DFT results

According to rigid-ion Morse (force field), GeTi3O8 (No. 149) (remark: doubtful) has an atomic volume of 22.6 Å^3/atom. At the r2SCAN+D3(BJ) level, InSbSe3 (No. 160) (+0.75% equibiaxial strain in (0001)) shows an atomic volume of 26.4 Å^3/atom. According to rigid-ion Morse (force field), ZrTiO4 (P-4m2) (at 2.5 GPa) has an atomic volume of 11.0 Å^3/atom. At the PBE+D3(BJ) level, SnSSe (No. 186) shows an atomic volume of 24.2 Å^3/atom. According to SevenNet-0 (machine-learned potential), TaNbO4 (No. 14) has an atomic volume of 12.2 Å^3/atom. According to PBE, TaWCN (No. 25) has an atomic volume of 10.8 Å^3/atom. According to PBEsol, CsKY2Cd2N4 (I-42m) (-1.6% biaxial strain in the (001) plane) has an atomic volume of 22.5 Å^3/atom. According to PBEsol, wurtzite AlAs (P63mc) has an atomic volume of 22.9 Å^3/atom. Experimentally, AlAs (F-43m) has a volume of 22.67 Å³/atom (diffraction). According to rVV10, Mn2PBr (No. 156) has an atomic volume of 22.4 Å^3/atom. At the PET-OMAD-S (machine-learned potential) level, Hf2ZrTiSi4 (No. 6) shows an atomic volume of 16.4 Å^3/atom. According to PBE, ZrTiCr2Fe2 (No. 38) (-3% equibiaxial strain in (010)) has an atomic volume of 13.4 Å^3/atom. According to PBE+D3(BJ), NaI (No. 141) has an atomic volume of 34.9 Å^3/atom. When NaI (Fm-3m) is measured, the volume is 33.90 Å³/atom (diffraction).